{"formula": "triclinic C8H12Cl4N4O2V2", "sg": "P-1, #2", "xc": "r²SCAN+D3(BJ)", "cell volume per atom [Å^3/atom]": 12.9, "experimental value": "volume 13.76 Å³/atom (120 K, diffraction)"}
{"formula": "CaMn2P2", "sg": "P-3m1", "xc": "GGA-PBEsol", "cell volume per atom [Å^3/atom]": 16.1}
{"formula": "orthorhombic Ba4CuAgSi6", "sg": "Fmm2, #42", "xc": "SevenNet-0 (machine-learned potential)", "cell volume per atom [Å^3/atom]": 26.2}
{"formula": "tetragonal Sr4WSnO8", "sg": "P4/mmm, #123", "case": "+1.5% axial strain in the [100] direction", "xc": "r²SCAN", "cell volume per atom [Å^3/atom]": 14.6}
{"formula": "C18H10Cl2N2O4", "sg": "P21/c", "xc": "BEEF-vdW", "cell volume per atom [Å^3/atom]": 11.4, "experimental value": "volume 10.73 Å³/atom (305 K, diffraction)"}
{"formula": "trigonal TiNiCuAl", "sg": "P-3m1, #164", "xc": "GGA-PBEsol", "cell volume per atom [Å^3/atom]": 13.3}
{"formula": "tetragonal ZrPtGe2", "sg": "P4/nmm, #129", "xc": "SCAN+rVV10", "cell volume per atom [Å^3/atom]": 16.8}
{"formula": "tetragonal Ti3Cr2C2N3", "sg": "I4mm, #107", "xc": "vdW-DF2", "remark": "doubtful", "cell volume per atom [Å^3/atom]": 10.0}